* Ta3W13 [Amm2], at 5 GPa: PBEsol density of states within about 0.4 eV of the Fermi level 0.406 states/eV per atom
* hexagonal Cu6InSn [No. 187]: PET-OMAD-S (machine-learned potential) elastic constant C11 90.85 GPa, elastic constant C12 153.3 GPa, elastic constant C13 85.03 GPa, elastic constant C33 193.1 GPa, elastic constant C44 43.94 GPa
* cubic In2Sn [No. 225], on the lattice of In2Ge: vdW-DF-cx (remark: doubtful) density of states within about 0.2 eV of the Fermi level 0.188 states/eV per atom
* monoclinic Ag3VF7 [No. 8]: HSE06 largest spin moment on one atom 0.967 μB
* orthorhombic Cd4MgS4Te [No. 44]: PET-OMAD-S (machine-learned potential) (remark: without LO-TO splitting) top optical phonon 336 cm⁻¹
* InGaTe2 [I222]: HSE06 computed smallest direct gap 0.477 eV
* tetragonal Al3N2As [No. 119], -1.5% biaxial strain in the (001) plane: TM density of states within about 0.2 eV of the Fermi level 0.138 states/eV per atom, energy relative to the unstrained cell 1.215 meV/atom, mean in-plane stress, positive in tension -0.692 GPa
* cubic double perovskite Sr2CrTaO6, no spin: PBEsol energy relative to the ferromagnetic start 993.5 meV per Cr atom
* orthorhombic MoN (molybdenum mononitride) [No. 62]: MS2 volume 10.0 Å³ per atom [lab value: MoN (P63mc): volume = 10.01 Å³/atom (diffraction)]
* monoclinic SnZnSeTe [No. 11]: LDA mean electron mass 0.28 electron masses
* monoclinic AuZn5 [No. 11]: r2SCAN volume 15.0 Å³ per atom
* tetragonal Tl2MnSiTe4 [No. 121]: r2SCAN volume 32.0 Å³ per atom
* trigonal Ag2Co2TiSe6 [No. 162]: MACE-MPA-0 (machine-learned potential) (remark: without LO-TO splitting) top optical phonon 210 cm⁻¹
* triclinic Ca10N4SeS3 [No. 1]: PBEsol (remark: doubtful) hole mass (harmonic mean over directions) 1.592 m_e
* Mg3CdPbSeTe4 [Cm]: GAM static permittivity 10.4
* TlVF8 [Amm2]: r2SCAN volume 13.3 Å³ per atom
* tetragonal ordered Sn0.5Si6.5Pb [No. 111]: SG4 volume 22.6 Å³ per atom
* ordered SnSe0.75Te1.25, two-dimensional (2D) nanosheet: r²SCAN+rVV10 (remark: doubtful) work function 5.57 eV
* tetragonal Ba2TiPbO6 [No. 123]: r²SCAN+rVV10 computed smallest direct gap 0.660 eV
* orthorhombic Ba2ZnO3 [No. 71]: r2SCAN (remark: doubtful) hole mass (harmonic mean over directions) 1.637 m_e
* Nb (niobium), +0.8% biaxial strain in the (110) plane: optB88-vdW density of states within about 0.2 eV of the Fermi level 1.617 states/eV per atom, mean Fermi velocity 5.356 10⁵ m/s, energy relative to the unstrained cell 0.263 meV/atom, mean in-plane stress, positive in tension 0.515 GPa
* Mg2LuSbO6 [R3]: BEEF-vdW mean electron mass 0.41 electron masses
* BaEuCu2Se2F2 [P4mm]: HSE06 net moment 0.88 μB per atom
* rhombohedral KBe2BO3F2 [No. 155]: SevenNet-l3i5 (machine-learned potential) volume 12.4 Å³ per atom [lab value: volume = 11.78 Å³/atom (diffraction)]
* C34H28N4 [C2/m], at 6 GPa: r²SCAN+D3(BJ) longest distance from N to its first shell of neighbours 1.152 Å, change in volume -20.91 %
* monoclinic Li2PbSnS2Se2 [No. 3], +1.5% biaxial strain in the (001) plane: HSE06 computed smallest direct gap 2.862 eV, energy relative to the unstrained cell 1.233 meV/atom, mean in-plane stress, positive in tension 0.805 GPa
* monoclinic Cu3AgCd2Si2S4Te4 [No. 5]: PBEsol computed smallest direct gap 0.271 eV
* hexagonal UPdGe [No. 189]: PBEsol energy of formation -0.27 eV per atom
* orthorhombic UCo2Ni2Pb [No. 44]: BEEF-vdW largest spin moment on one atom 0.000 μB
* monoclinic Cu2SiS3, +5.4% shear strain between [100] and [010]: HSE06 mean distance to the nearest neighbour 2.178 Å, shortest distance from Si to its first shell of neighbours 2.085 Å, longest distance from Si to its first shell of neighbours 2.238 Å
* rhombohedral BiAsSe3 [No. 160]: r²SCAN+D3(BJ) mean electron mass 0.21 electron masses
* β-PbO [Pbcm]: rev-vdW-DF2 onset of strong absorption (10 per μm) 2.571 eV, reflectance at 589 nm 27.63 %, refractive index at 589 nm 3.216, extinction coefficient at 589 nm 0.027, refractive index at 193 nm 1.723, extinction coefficient at 193 nm 1.649 [lab value: refractive index = 2.61 (massicot, at 589 nm)]